Calculated properties

According to DFT-r2SCAN, Ge3Sn6C (space group R3m) has a cell volume per atom of 27 Å3/atom. At the DFT-PBEsol level, rhombohedral Ga3In5As5Sb3 (space group R3m) ((0001) in-plane biaxial strain of +1.2%) shows a cell volume per atom of 29 Å3/atom. According to DFT-r2SCAN, trigonal GaNi4Zr2Sb (space group P-3m1) (+1% [1-100] uniaxial strain) has a cell volume per atom of 15 Å3/atom. At the WC level, monoclinic HgPbSrO2Cl2 (space group Cm) shows a cell volume per atom of 21 Å3/atom. According to PET-OMat-S (machine-learned potential), chalcopyrite copper gallium sulfide has a cell volume per atom of 19 Å3/atom. Measurements on CuGaS2 (I-42d) find a volume of 18.72 Å³/atom (diffraction). According to DFT-PBEsol, Pt2Pb5 (space group R-3m) has a cell volume per atom of 26 Å3/atom. According to DFT-r2SCAN, monoclinic Pt2MoSe4STe (space group Cm) has a cell volume per atom of 22 Å3/atom. At the HSE06+D3(BJ) level, monoclinic C8H4As2 (space group P2_1/c) (under 1.5 GPa pressure) (remark: doubtful: it relaxed to a cell whose proportions differ from the given one's by over 8%) shows a cell volume per atom of 13 Å3/atom. According to WC, orthorhombic tridymite (silica) (space group C222_1) (+1% [100] uniaxial strain) has a cell volume per atom of 14 Å3/atom. Experimentally, unstrained SiO2 (C2221) has a volume of 15.08 Å³/atom (diffraction). According to DFT-PBEsol, monoclinic Cd2Hg4SeTe5 (space group Cm) has a cell volume per atom of 33 Å3/atom. According to DFT-PBEsol, tetragonal Pd9Cr2Mg (space group I4/mmm) (remark: not the ground state) has a cell volume per atom of 14 Å3/atom. According to DFT-PBEsol, rhombohedral Cd3Hg2S3Te2 (space group R3m) has a cell volume per atom of 28 Å3/atom. At the DFT-r2SCAN level, orthorhombic CoMnTi6 (space group Fmmm) shows a cell volume per atom of 15 Å3/atom. At the DFT-PBEsol level, GdOCl (space group P4/nmm) shows a cell volume per atom of 17 Å3/atom. At the DFT-PBEsol level, monoclinic TaBi2AsO8 (space group P2/c) shows a cell volume per atom of 15 Å3/atom. According to PET-OMAD-S (machine-learned potential), chalcopyrite copper gallium diselenide has a cell volume per atom of 21 Å3/atom. In the lab, it shows a volume of 21.76 Å³/atom (293 K, diffraction).